When FeSn in Cmmm is calculated with AM05, the DOS within ~0.4 eV of EF is 0.905 states/eV per atom, the spin polarization near the Fermi level is -33.59 % and the maximum site-projected spin moment is 2.039 Bohr magnetons. As measured, FeSn (hexagonal kagome (CoSn type), P6/mmm) has an ordered moment of 1.85 μB (for Fe, 100 K).
We ran MS1 on A15 Nb3Pt in Pm-3n and found that its DOS within ~0.4 eV of EF is 1.055 states/eV per atom.
When Fe2NiTe3 in R-3c is calculated with LDA, the DOS within ~0.4 eV of EF is 1.060 states/eV per atom.
When ZrTiZnN in P2/m is calculated with HSE06, the DOS within ~0.4 eV of EF is 0.385 states/eV per atom, the VRH shear modulus G is 84.99 GPa, the polycrystalline Young's modulus (Hill) is 211.3 GPa, the highest Gamma-point phonon wavenumber of the calculated cell is 615.4 cm^-1, the ΔH_mix relative to Ti2ZnN (R-3m) and Zr2ZnN (R-3m) is 64.06 meV per atom and the νH is 0.243.